Calculated properties

monoclinic ZnNiNa2O4 (space group #10) by DFT-HSE06 => average volume per atom 10.1 Å³/atom
cubic MgTe (space group #216), +2.4% uniaxial strain along [110], other dimensions held by DFT-HSE06 => theoretical direct band gap 3.082 eV; vs experiment: unstrained MgTe (F-43m): band gap 3.6 eV